| compound | symmetry | system | lab value | functional | remark | calculated smallest direct gap [eV] |
|---|---|---|---|---|---|---|
| LiPSe2 | #12 | - | - | HSE06@PBE | - | 0.394 |
| rock-salt CsF | - | +2% biaxial strain parallel to (001) | - | GW (G0W0 from PBE) | - | 8.454 |
| InAlO3 | R32 | - | - | GGA-PBEsol | - | 2.816 |
| H2Zn2SiO5 | #44 | - | - | DFT-LDA | - | 3.332 |
| ordered Ga0.4Al0.6N | #119 | 6 GPa | Ga0.4Al0.6N (alloy, P63mc): band gap = 5.0 eV (film, 10 K, band-edge photoluminescence peak) | r²SCAN | - | 3.635 |
| WMoS4 | - | sheet | - | HSE03 | - | 2.194 |
| cubic ZnTe | - | -0.5% biaxial strain parallel to (001) | unstrained ZnTe (F-43m): band gap = 2.26 eV (bulk) | HSE06@PBE | - | 1.912 |
| Cu2InAlO4 | #12 | - | - | DFT-LDA | - | 1.141 |
| GeSiN2O | #8 | -3.6% biaxial strain parallel to (001) | - | GGA-PBE | - | 4.680 |
| KYSn2O6 | Amm2 | at 7.5 GPa | - | HSE06@PBE | - | 4.593 |
| matlockite-type SrFCl | #129 | - | - | PBE0@PBE | - | 8.123 |
| AlN | #225 | +2% [111] uniaxial strain | AlN (F-43m): smallest direct gap = 5.93 eV (film, spectroscopic ellipsometry) | GW (G0W0 from PBE) | - | 6.639 |
| Mg3Al2N4 | #15 | +2.4% [100] uniaxial strain | - | r²SCAN0 | - | 5.206 |
| Na3ClI2 | P-3m1 | +3% biaxial strain in the (0001) plane | - | DFT-LDA | - | 3.050 |
| GaBO2S | #46 | shear strain of +3.6% between the [010] and [001] directions | - | GW (G0W0 from PBEsol) | - | 3.859 |
| ordered Mg0.5Zn0.5F2 | #65 | -2.25% biaxial strain parallel to (001) | - | GW (G0W0 from PBE) | - | 9.295 |
| Mg3Sn5O8 | #99 | - | - | HSEsol | - | 2.304 |
| SnSi2Ge3 | #156 | +1% [0001] uniaxial strain | - | B3LYP | - | 1.094 |
| ordered Sc0.6In0.4N | #139 | -1% biaxial strain parallel to (001) | - | GGA-PBE | - | 0.388 |
| MgSnCd2O4 | #12 | 12 GPa | - | DFT-LDA | doubtful: the gap is so narrow that the bands may be crossed or inverted | 1.028 |
| Al4P2AsSb | #111 | -2.4% [110] uniaxial strain | - | GW (G0W0 from PBE) | - | 0.926 |
| Si2GeN4 | #11 | shear strain of +3.6% between the [100] and [010] directions | - | GFN1-xTB (tight binding) | - | 3.853 |
| ordered ZnS0.5Se0.5 | #115 | - | - | GGA-PBE | - | 1.484 |
| KNaGa2Te4 | I422 | +2% uniaxial strain along [110] | - | HSE | - | 1.347 |